DFT results

Ca2ZnIn3 (Cm) by HSE06 hybrid DFT → theoretical electronic band gap 0.0 eV
CdHg3Zn4Se8 (P3m1, No. 156) by Stillinger-Weber (force field) → c44 19.34 GPa, isotropic Poisson ratio (VRH) 0.319, polycrystalline longitudinal elastic wave velocity vl 3.732 km/s, vt (polycrystal) 1.925 km/s, Debye temperature derived from elastic moduli 218.7 K
MnTe (manganese(II) telluride) (Cmc21, No. 36), +0.8% strain applied along the [100] axis by PBEsol+SOC → theoretical electronic band gap 1.1 eV; vs expt.: MnTe (P63/mmc): band gap = 1.3 eV (roughly, an indirect gap, at liquid-helium temperature, on a bulk sample)
Nb2MoS6 (Cm) by rVV10 → E_f -1.1 eV/atom
NaCdAs (F-43m, No. 216) by DFT-LDA → theoretical electronic band gap 0.0 eV
AgCoS2 (C2/m, No. 12) by HSE06 hybrid DFT → volume per atom 17 A^3/atom
RbTaOIBr3 (P1) by HSE06+D3(BJ) → volume per atom 29 A^3/atom
BaLa (P-6m2, No. 187) by GAM → average DOS within approximately ±0.2 eV of the Fermi level 3.636 states/eV per atom
ScVB4 (P6/mmm) by rev-vdW-DF2 → average DOS within approximately ±0.2 eV of the Fermi level 0.204 states/eV per atom
VWCu2 (Cmmm, No. 65) by HSE06 hybrid DFT → theoretical electronic band gap 0.0 eV
Rb2SnCd2Te4 (C2/m, No. 12) by HSE06 hybrid DFT → theoretical electronic band gap 1.5 eV
ScSb3Se4Te2 (Cm, No. 8) by mTASK → hole effective mass mh* harmonically averaged over directions 0.556 mₑ